Computed values

Crystal, Space group, Case, Theory, Remark, Result, experiment
orthorhombic tridymite (SiO2), C2221, +2% uniaxial strain along [010], DFT (r2SCAN), -, calculated smallest direct gap 6.061 eV, "unstrained SiO2 (P42/mnm): optical gap = 8.75 eV (single crystal, 290 K, optical absorption threshold)"
ErHf, "P-6m2, No. 187", -, DFT (PBEsol), -, volume 24.1 Å³/atom, -
CdAl7, P4/mmm, -, DFT (PBEsol), without LO-TO splitting, top optical phonon 304 cm-1, -
Ga2InN3, "P-3m1, No. 164", -, GW (G₀W₀@PBE), -, calculated band gap 0.86 eV, -